Sb2Se2Te in R-3m, S(Se), 1-in-14 replacement
functional: B3PW91
theoretical largest eigenvalue gap in the neighborhood of the Fermi level: 1.143 eV
theoretical energy gap between occupied and unoccupied states: 1.143 eV

cubic cesium cadmium chloride, neutral V(Cd), 40-site supercell
functional: r2SCANh
remark: doubtful: the k-mesh, or the interpolation on it, may be too coarse
theoretical largest eigenvalue gap in the neighborhood of the Fermi level: 3.331 eV
net μ_spin per cell: 2 Bohr magnetons
maximum spin magnetic moment on a single atom: 0.158 Bohr magnetons
experimental value: undoped CsCdCl3 (P63/mmc): optical gap = 4.75 eV (optical absorption)

demicheleite-(Cl) (bismuth sulfochloride) in Pnma
functional: PBEsol+D3
theoretical largest eigenvalue gap in the neighborhood of the Fermi level: 1.534 eV
theoretical energy gap between occupied and unoccupied states: 1.534 eV
experimental value: band gap = 1.89 eV (experimental value quoted from Springer Materials)

half-Heusler HfRhAs in F-43m
functional: HSE06
theoretical largest eigenvalue gap in the neighborhood of the Fermi level: 1.070 eV
theoretical energy gap between occupied and unoccupied states: 1.070 eV

SnSi3 in Pmmn
functional: sX-LDA
theoretical largest eigenvalue gap in the neighborhood of the Fermi level: 0.510 eV
theoretical energy gap between occupied and unoccupied states: 0.510 eV

Cd4MnS4Se in I-4, P(S), 8.33% P doping
functional: HSE06
theoretical largest eigenvalue gap in the neighborhood of the Fermi level: 0.889 eV
theoretical energy gap between occupied and unoccupied states: 0.640 eV
net μ_spin per cell: 14 Bohr magnetons
maximum spin magnetic moment on a single atom: 4.461 Bohr magnetons

CuBiSe2 in Pnma, Mg(Cu), 12.5% Mg doping
functional: HSE06
theoretical largest eigenvalue gap in the neighborhood of the Fermi level: 0.896 eV
theoretical energy gap between occupied and unoccupied states: 0.000 eV

Na2UTe2O10 in C2/m
functional: r2SCAN
theoretical largest eigenvalue gap in the neighborhood of the Fermi level: 2.413 eV
theoretical energy gap between occupied and unoccupied states: 2.413 eV

WMoS2Te2 in Pm, Sb(Te) (site 2 of 4), 1-in-8 replacement
functional: r2SCAN+rVV10
theoretical largest eigenvalue gap in the neighborhood of the Fermi level: 0.422 eV
theoretical energy gap between occupied and unoccupied states: 0.000 eV

Li5AlS4 in P21/m, neutral Al interstitial, 40-atom cell
functional: r2SCAN+rVV10
theoretical largest eigenvalue gap in the neighborhood of the Fermi level: 1.878 eV
theoretical energy gap between occupied and unoccupied states: 0.000 eV

Pb4SSeTe2 in Pm, neutral S(Se), 32-site supercell
functional: revPBE0
theoretical largest eigenvalue gap in the neighborhood of the Fermi level: 1.319 eV
theoretical energy gap between occupied and unoccupied states: 1.319 eV

cadmium oxide in I4/mcm, Cl(O), 1-in-16 replacement
functional: HSE06
theoretical largest eigenvalue gap in the neighborhood of the Fermi level: 0.919 eV
theoretical energy gap between occupied and unoccupied states: 0.000 eV
experimental value: undoped CdO (Fm-3m): optical gap = 2.1 eV (mostly optical gaps, may exceed electronic gap)

K2H6PbO6 in R-3
functional: PBE0
theoretical largest eigenvalue gap in the neighborhood of the Fermi level: 4.611 eV
theoretical energy gap between occupied and unoccupied states: 4.611 eV

LiZn2GaO4 in I-42m, neutral Li(Zn), 32-site supercell
functional: r2SCAN+D3(BJ)
theoretical largest eigenvalue gap in the neighborhood of the Fermi level: 2.632 eV
theoretical energy gap between occupied and unoccupied states: 0.000 eV

MgGa2Se2Te2 in P1, neutral Mg(Ga) (site 1 of 2), 35-site supercell
functional: r2SCAN
theoretical largest eigenvalue gap in the neighborhood of the Fermi level: 2.068 eV
theoretical energy gap between occupied and unoccupied states: 0.000 eV

MgCu2SiS4 in Pmn21, Mo substituting for Mg, 1 in 4
functional: LDA+U
remark: doubtful
theoretical largest eigenvalue gap in the neighborhood of the Fermi level: 0.741 eV
experimental value: undoped MgCu2SiS4 (orthorhombic, Pmn21): band gap = 3.2 eV

Ga6Al2NP7 in R3m, S(P) (site 3 of 7), 1-in-21 replacement
functional: r2SCAN+D4
theoretical largest eigenvalue gap in the neighborhood of the Fermi level: 0.489 eV
theoretical energy gap between occupied and unoccupied states: 0.000 eV

ScZn2BiO6 in R3, neutral Sc(Zn) (site 1 of 2), 40-site supercell
functional: r2SCAN50
remark: doubtful
theoretical largest eigenvalue gap in the neighborhood of the Fermi level: 3.805 eV

In2GaP2As in Cm, Pb substituting for In (next to 1 As and 3 P), 1 in 12
functional: r2SCAN
theoretical largest eigenvalue gap in the neighborhood of the Fermi level: 0.377 eV
theoretical energy gap between occupied and unoccupied states: 0.000 eV

CdZn3S2Se2 in Pm, Mg(Zn) (site 2 of 3), 1-in-12 replacement
functional: HISS
theoretical largest eigenvalue gap in the neighborhood of the Fermi level: 2.980 eV
theoretical energy gap between occupied and unoccupied states: 2.980 eV

Be2PN3 in Cmc21, As(N) (next to 3 Be and 1 P), 1-in-18 replacement
functional: HSE06
theoretical largest eigenvalue gap in the neighborhood of the Fermi level: 4.120 eV
theoretical energy gap between occupied and unoccupied states: 4.120 eV

CdHg3Se2Te2 in R3m, neutral V(Cd), 32-site supercell
functional: HSE06
theoretical largest eigenvalue gap in the neighborhood of the Fermi level: 0.272 eV
theoretical energy gap between occupied and unoccupied states: 0.000 eV

Ba2NCl in R-3m, Te(Cl), 1-in-7 replacement
functional: HSE06
theoretical largest eigenvalue gap in the neighborhood of the Fermi level: 1.721 eV
theoretical energy gap between occupied and unoccupied states: 0.033 eV
net μ_spin per cell: 0.991 Bohr magnetons
maximum spin magnetic moment on a single atom: 0.121 Bohr magnetons

CsMnF4 in P4/n
functional: HISS
theoretical largest eigenvalue gap in the neighborhood of the Fermi level: 5.256 eV
theoretical energy gap between occupied and unoccupied states: 5.256 eV
maximum spin magnetic moment on a single atom: 3.467 Bohr magnetons
experimental value: ordered moment = 4 μB (for Mn, 2.2 K, neutron powder diffraction)